Calculated properties

CoNiB (Ima2) was studied in SevenNet-l3i5 (machine-learned potential), where its E_f equals -0.3 eV per atom.
B substituting for C in LiC (Immm) (1 in 16) was studied in SCAN, where its calculated widest DOS gap near the Fermi level EF equals 1.628 eV and its calculated energy gap between occupied and unoccupied states equals 1.538 eV.
The (110) surface of Pb2TeS (P4/mmm) (12.6 Å film) was studied in vdW-DF-cx, where its ionization potential (IP) equals 4.7 eV.
monoclinic ordered Mg₀.₂₅Zn₀.₅Cd₀.₂₅O (Pm, #6) was studied in MACE-MPA-0 (machine-learned potential), where its transverse elastic wave velocity in the polycrystal equals 2.359 km/s and its elastic Debye temperature θD equals 328.1 K.
triclinic CaMg₅W₂O₁₂ (P1̄, #2) was studied in PBEsol, where its mixing energy relative to Ca₃WO₆ and Mg₃WO₆ in the P21/c structure equals 36.52 meV atom⁻¹.
Within PBE, KLaHfTiO6 (F-43m) is found to have a volume of 13 Å³ per atom.
orthorhombic Ba₂SrHf₂TiO₉ (Cmmm, #65) was studied in rSCAN, where its mh* (harmonic average over directions) equals 1.505 mₑ.
A (0001) film of RbSn3 (about 8 Å thick) was studied in PBEsol, where its a-axis length equals 7.603 Å, its mean nearest-neighbor separation equals 3.125 Å and its geometric thickness (center to center of the outermost atoms) equals 6.326 Å.
Within MACE-MPA-0 (machine-learned potential), tetragonal AgCuAl (I4mm, #107) is found to have a softest optical mode frequency at q = 0 (negative if unstable) of 123.8 1/cm.
Within r2SCAN+D3(BJ), a neutral cadmium self-interstitial in orthorhombic Cd₅Hg₂SeTe₆ (Imm2, #44) (28-atom cell, from the pure elements) (remark: doubtful: it includes the strain energy of another functional's geometry) is found to have a formation enthalpy of 1.1 eV.
rhombohedral AgBiSe₂ (R3̄m, #166) was studied in PBEsol, where its volume equals 24 Å³ per atom. As measured, AgBiSe2 (R-3m) has a volume of 24.77 Å³/atom (diffraction).
Within vdW-DF-cx, a nanosheet of orthorhombic GeAsSe (Pnna, #52) (3 layers) is found to have an ionization potential (IP) of 5.6 eV.
the (010) beta-TaNO surface (P2₁/c, #14) (10.1 Å film) was studied in HSE06@PBE, where its CBM depth below vacuum equals 2.3 eV.
the (110) beta-SiC surface (12.3 Å film, hydrogen-capped) was studied in optB88-vdW, where its calculated VBM–CBM gap equals 2.0 eV. As measured, bulk SiC (cubic, F-43m) has a band gap of 2.39 eV (300 K).
Within PBEsol, ZnNi3TiSiO8 (R3m) is found to have a volume of 10 Å³ per atom.
Within GLLB-SC, YF3 (P-3m1) is found to have a calculated smallest direct gap of 13.33 eV.
A neutral scandium vacancy (site 2 of 3) in monoclinic Sc₅In₂N₇ (C2/m, #12) (42-atom cell) was studied in PBE0 (remark: doubtful), where its net spin magnetization integrated over the cell equals 1 μB.
Within PET-MAD-S 1.6+D3(BJ) (machine-learned potential), a nanosheet of trigonal PtS₂ (P3̄m1, #164) (3 layers) is found to have a cleavage energy Ecl of 0.5 J/m^2.
monoclinic ordered Cd₀.₇₅Zn₀.₂₅Se₀.₅Te₀.₅ (Cm, #8) was studied in HSE06@PBE, where its calculated VBM–CBM gap equals 1.1 eV.
A neutral tungsten vacancy (next to 4 Ge and 6 Si) in monoclinic NbWGeSi₃ (Pm, #6) (24-atom cell) was studied in PBE, where its density of states within about 0.4 eV of the Fermi energy equals 0.396 states/eV per atom.
A nanosheet of trigonal AsI₃ (P3̄1m, #162) (1 layer) was studied in LDA, where its ionization potential (IP) equals 6.4 eV.
Within LDA, the (010) orthorhombic GeSc₂SeTe₃ surface (Imm2, #44) (8.6 Å film) is found to have a surface formation energy of 0.5 J/m^2.
Within SevenNet-l3i5 (machine-learned potential), orthorhombic AgCuO₄ (Imma, #74) (remark: doubtful: it relaxed to a cell whose proportions differ from the given one's by over 8%) is found to have an E_f of 0.2 eV per atom.
Within PBE, monoclinic ordered Ga₀.₂Al₀.₈P (Cm, #8) is found to have an a-axis length of 6.738 Å, a b-axis length of 3.900 Å, a c-axis lattice parameter of 16.03 Å, a crystal density of 2.647 g/cm3, a mean nearest-neighbor separation of 2.382 Å and a mean bond length at the Ga site for 4-fold coordination of 2.387 Å.
Arsenic on the selenium site in orthorhombic Mg₂CdSe₂S (Cmc2₁, #36) (25% As) was studied in r²SCAN, where its net spin magnetization integrated over the cell equals 1 μB and its highest spin magnetic moment among all atomic sites equals 0.330 μB.
Within PBEsol, monoclinic ordered Cd₀.₅Zn₀.₅WO₄ (P2, #3) is found to have a calculated widest DOS gap near the Fermi level EF of 2.906 eV and a calculated energy gap between occupied and unoccupied states of 2.906 eV.
Within r²SCAN, the (11-20) surface of BaS (P63/mmc) (8.7 Å film) is found to have a mean nearest-neighbor separation of 3.050 Å, a z_max − z_min of the slab's atomic positions of 6.328 Å and a shortest interatomic distance of 3.033 Å.
the (010) monoclinic TiMoSi₂ surface (P2₁/m, #11) (4.0 Å film) was studied in PBE (remark: doubtful: it includes the strain energy of another functional's geometry), where its surface formation energy equals 1.9 J/m^2.
monoclinic ordered Hf₀.₂₅Zr₀.₂₅Ti₀.₅Si₂ (Cm, #8) was studied in PBEsol, where its E_f equals -0.7 eV per atom.
A neutral aluminum vacancy in tetragonal ordered Sc₀.₅Al₀.₅N (P4/mmm, #123) (32-atom cell) was studied in HSE06 (remark: doubtful: the moment doesn't fit the electron count, so bands are partly filled on this k-mesh), where its calculated widest DOS gap near the Fermi level EF equals 1.477 eV, its calculated energy gap between occupied and unoccupied states equals 0.000 eV, its net spin magnetization integrated over the cell equals 1.504 μB and its highest spin magnetic moment among all atomic sites equals 0.131 μB.
the (112̄0) trigonal AlBNP surface (P3m1, #156) (7.9 Å film) was studied in r²SCAN, where its surface formation energy equals 1.4 J/m^2.
the (112̄0) rhombohedral CoZnAsBr surface (R3m, #160) (5.3 Å film) was studied in PBEsol, where its density of states within about 0.2 eV of the Fermi energy equals 0.772 states/eV per atom.